NaLiTi$_2$S$_4$ (P2/m, monoclinic), superlattice period 1 + 1
functional: SevenNet-l3i5 (machine-learned potential)
mean atomic volume: 17.4 Å^3/atom

Hf6SnGeN2 (C2/m), 2 + 2 superlattice
functional: r2SCAN
mean atomic volume: 16.7 Å^3/atom

Zn$_2$HfSnO$_6$ (R3, rhombohedral), superlattice period 1 + 1
functional: PBEsol
mean atomic volume: 11.4 Å^3/atom

MgZnPN$_3$ (Cm, monoclinic), superlattice period 2 + 2
functional: PET-OMat-S (machine-learned potential)
mean atomic volume: 10.9 Å^3/atom

Pd$_4$Ag$_2$AlGa (Pmmm, orthorhombic), superlattice period 1 + 1
functional: HSE06
mean atomic volume: 15.3 Å^3/atom

MgHf2In (P4/mmm)
functional: HISS
mean atomic volume: 21.4 Å^3/atom

TiS$_2$ (I-42d, tetragonal)
functional: r2SCAN
mean atomic volume: 25.8 Å^3/atom
experiment: TiS2 (C2/m): volume 39.12 Å³/atom (diffraction)

SrLaCo (Cmcm, orthorhombic)
functional: BEEF-vdW
mean atomic volume: 32.8 Å^3/atom

orthorhombic Sn3SSeTe (Imm2, #44)
functional: PET-OMat-S (machine-learned potential)
mean atomic volume: 28.8 Å^3/atom

Li$_3$AgH$_4$Se$_2$S$_2$ (P1, triclinic), superlattice period 1 + 1
functional: PBEsol
mean atomic volume: 16.7 Å^3/atom

NaCuMnSe$_2$ (P3m1, trigonal)
functional: SevenNet-0 (machine-learned potential)
mean atomic volume: 21.4 Å^3/atom

RuB2 (Pmmn)
functional: r2SCAN
mean atomic volume: 9.0 Å^3/atom
experiment: volume 8.97 Å³/atom (diffraction)